Computed values

Formula  Symmetry  Case  experimental value  Functional  Result
VF4  P21/c  -  -  HSE  calculated band gap E<sub>g</sub> 4.02 eV
Rb2MnSnSe2S2  P-421m  -  -  r2SCAN+rVV10  heat of formation -1.07 eV per atom
chalcopyrite AgAlS2  I-42d  -  volume = 20.80 Å³/atom (diffraction)  HSE  V/N 21.4 Å³/atom
NiFeTi<sub>2</sub>O<sub>6</sub>  P1  -  -  r2SCAN+U  V/N 10.4 Å³/atom
BeAl2SnN4  Pc  interstitial H  -  r²SCAN  binding energy of a single interstitial H atom -2.18 eV; change in cell volume induced by one extra hydrogen atom 9.6 Å³; Δμ<sub>tot</sub> of the cell upon incorporation of a single H atom 0.90 μB
KGdH4  Pnma  -  -  r²SCAN  calculated lowest direct bandgap 3.49 eV
LiSn<sub>2</sub>O<sub>3</sub>(OH)<sub>3</sub>  Cm  -  -  HSE06+D3  HSE06 Raman shift of the most intense line above 50 cm⁻¹ 2503 cm⁻¹; HSE06 differential Raman cross section per unit volume of the most intense peak above 50 cm⁻¹ 208.8 10⁻⁹ per cm and steradian; HSE06 Raman efficiency summed over all non-longitudinal modes above 50 cm⁻¹ 478.9 10⁻⁹ per cm and steradian; area of the dominant Raman line normalised to that of the whole spectrum, from the HSE06 hybrid functional 44 %; HSE06 maximum zone-center phonon frequency without the non-analytical term correction 2531 cm⁻¹
YCo4Ga  Cmmm  -  -  r²SCAN  ρ 7.53 g/cm^3; ΔE vs. competing phases 19 meV atom⁻¹; cohesive energy (E<sub>coh</sub>) 4.55 eV per atom; D(E<sub>F</sub>) 0.50 per eV per atom